PBEsol predicts that Nb2SrC2 (P2/m, monoclinic) (under biaxial strain of +1% in the (010) plane) has a volume of 17.2 Å^3/atom.
LDA gives Cu3Au-type Zn3Mn (remark: not the ground state; doubtful) a volume of 12.0 Å^3/atom. In the lab, it shows a volume of 14.38 Å³/atom (diffraction).
LDA predicts that ordered PbTe0.75Se0.25 (Pm-3m, cubic) (under uniaxial strain of +2% in the [110] direction) has a volume of 31.1 Å^3/atom.
PBE predicts that face-centered cubic molybdenum has a volume of 16.0 Å^3/atom. As measured, Mo (Im-3m) has a volume of 15.57 Å³/atom (diffraction).